First-principles data

According to MACE-MPA-0 (machine-learned potential), AuCl2Cs3 in #139 has a bulk modulus of 11 GPa.

At the DFT (PBEsol) level, Al5InO18Y6 in #8 shows a shear modulus (Hill average) of 84.20 GPa, a Young's modulus (Hill average) of 217.2 GPa, a highest zone-centre vibration of the computed cell of 803.0 cm⁻¹, an energy of mixing from YInO3 and YAlO3 in the P63cm structure of -1.394 meV/atom, a Poisson's ratio (Hill average) of 0.290 and a longitudinal speed of sound in a polycrystal of 7.567 km/s.

At the r2SCAN meta-GGA level, B2 CoGa in #221 shows a lattice constant a of 2.844 Å, a density of 9.287 g/cm³ and a mean distance to the nearest neighbour of 2.463 Å. Measurements on it find a = 2.878 Å (diffraction).

At the MACE-MPA-0 (machine-learned potential) level, AlGeTe2 in R-3m shows a lowest optical phonon at the zone centre (negative if imaginary) of 25.89 cm⁻¹.